Calculated properties

| Formula | Space group | System | Method | Remark | Theoretical energy gap [eV] | measured |
|---|---|---|---|---|---|---|
| LuTaSe4 | P2/c | at 2 GPa | mBJ | - | 0.97 | - |
| Fe₂Ge₄SeTe₅ | #12 | - | HSE06 | - | 0.00 | - |
| Li2PbMnCl6 | P-1 | spins 120° spiral | r2SCAN | - | 3.33 | - |
| Sr₆AsP₂At₃ | #12 | - | r2SCAN | - | 1.95 | - |
| Sr₂Zn₇Al | #115 | - | HSE06 | - | 0.00 | - |
| YPd5Al4 | P4/mmm | on the lattice of ScPd5Al4 | HSE03 | - | 0.00 | - |
| Cr₄SbP₇ | #1 | - | mTASK | - | 0.00 | - |
| Ga₂Te₅ | #36 | +1.6% axial strain along [100] at fixed cross-section | rev-vdW-DF2 | - | 0.64 | Ga2Te5 (I4/m): smallest direct gap = 1.36 eV (film, optical absorption corrected for scattering) |
| HfGeO4 | Cmmm | - | rev-vdW-DF2 | - | 1.53 | - |
| P | Pa-3 | - | HSE06+D3(BJ) | - | 2.43 | P (black phosphorus (orthorhombic), Cmce): band gap = 0.33 eV (4.4 K, scanning tunneling spectroscopy) |
| MnAl2TiO6 | R3 | - | GW (G0W0@r2SCAN) | not the ground state | 3.42 | - |
| D024 TiPt₃ | #194 | +2% equibiaxial strain in (0001), other strain components zero | r2SCAN | - | 0.00 | - |
| CuSnBi | R-3m | at 3 GPa | HSE06 | - | 0.00 | - |
| In₄GeTe₃ | #139 | - | r2SCAN | - | 0.00 | - |
| Ni5Au3In4 | P3m1 | - | r2SCAN-L | - | 0.00 | - |
| K2MgBr2Cl2 | I4/mmm | - | r2SCAN | - | 5.16 | - |
| LaPt₂SbAs | #129 | - | AM05 | - | 0.00 | - |
| C₈H₁₂N₄ | #2 | -1.2% strain applied along the [001] axis | vdW-DF-cx | - | 2.95 | - |
| Hg₆Se₄TeS | #21 | with the lattice vectors of Cd₆Se₄TeS | TPSSh | - | 0.25 | - |
| HBr | I4mm | - | HSE06@PBE | - | 5.41 | - |
| HfRuBr6 | P-31m | - | r2SCAN+rVV10 | - | 1.76 | - |
| S | P21/c | - | optPBE-vdW | - | 2.39 | S (orthorhombic, Fddd): band gap = 2.6 eV |
| C₁₄H₁₀N₄O₄ | #2 | -2.4% strain applied along the [100] axis | TASK | - | 3.08 | - |
| AlSiO₃ | #162 | -2% strain applied along the [11̄00] axis | PBEsol | - | 5.19 | - |